First-principles data

Q: What does SG4 give for Ga4AsP2Bi in P-42m?
A: The average volume per atom is 23.1 A^3/atom.

Task: estimate the HSE06 hybrid DFT result for Hf2Ag5Au3 in Amm2.
Answer: average volume per atom 18.4 A^3/atom

Task: estimate the r2SCAN meta-GGA result for ZrNbSb in Pnma.
Answer: average volume per atom 21.0 A^3/atom

Task: estimate the PET-MAD-S 1.6 (machine-learned potential) result for BaSrGe2 in Pmc2_1.
Answer: average volume per atom 31.0 A^3/atom

Q: What does r2SCAN meta-GGA give for Nb2B3 in Cmcm?
A: The average volume per atom is 10.1 A^3/atom.

Task: estimate the WC result for AgCu2Zn3 in P4/mmm.
Answer: average volume per atom 13.3 A^3/atom

Task: estimate the DFT (PBEsol) result for Co2AuAgSn4 in C2/m.
Answer: average volume per atom 19.0 A^3/atom

Q: What does MACE-MPA-0 (machine-learned potential) give for La2CdZnP2O2 in P-4m2?
A: The average volume per atom is 19.0 A^3/atom.

Q: What does SevenNet-l3i5 (machine-learned potential) give for Mn2FeNi in I-4m2 (remark: doubtful: it relaxed to a cell whose proportions differ from the given one's by over 8%)?
A: The average volume per atom is 11.2 A^3/atom.

Q: What does DFT (PBEsol) give for Na4Cd4AsP3 in P-43m?
A: The average volume per atom is 21.6 A^3/atom.

Task: estimate the MACE-MPA-0 (machine-learned potential) result for FeAs4 in C2/m.
Answer: average volume per atom 18.5 A^3/atom

Task: estimate the r2SCAN meta-GGA result for Pt4ZnCd2Al in Fmm2.
Answer: average volume per atom 15.7 A^3/atom

Q: What does r2SCAN meta-GGA give for RhCu2Al3 in P4/mmm?
A: The average volume per atom is 13.0 A^3/atom.

Task: estimate the r2SCAN+D3(BJ) result for Hf2SnSe6 in P-31m.
Answer: average volume per atom 25.9 A^3/atom

Task: estimate the DFT (PBEsol) result for Zr2PtPdAlGa in Amm2.
Answer: average volume per atom 16.7 A^3/atom

Task: estimate the r2SCAN+D3(BJ) result for Y2O2BrI in P4mm.
Answer: average volume per atom 22.0 A^3/atom

Q: What does rev-vdW-DF2 give for InSiS3 in P-31m?
A: The average volume per atom is 21.9 A^3/atom.

Q: What does HSE06 hybrid DFT give for Li2Ga2SeS3 in C2?
A: The average volume per atom is 20.8 A^3/atom.

Q: What does r2SCAN+rVV10 give for InSbSnS in R3m?
A: The average volume per atom is 30.1 A^3/atom.

Q: What does MACE-MPA-0 (machine-learned potential) give for Co2PdNi2 in I4/mmm?
A: The average volume per atom is 11.9 A^3/atom.

Q: What does PET-OMat-S (machine-learned potential) give for Ti2NbMn3 in P4/mmm?
A: The average volume per atom is 13.7 A^3/atom.

Task: estimate the PET-OMat-S (machine-learned potential) result for ZrNbSi4 in F222.
Answer: average volume per atom 15.7 A^3/atom

Q: What does DFT (PBEsol) give for SnCSi6 in I2_12_12_1?
A: The average volume per atom is 18.2 A^3/atom.

Task: estimate the r2SCAN meta-GGA result for wurtzite indium monobismuthide.
Answer: average volume per atom 38.6 A^3/atom
Experimentally, InBi (P4/nmm) has a volume of 29.88 Å³/atom (diffraction).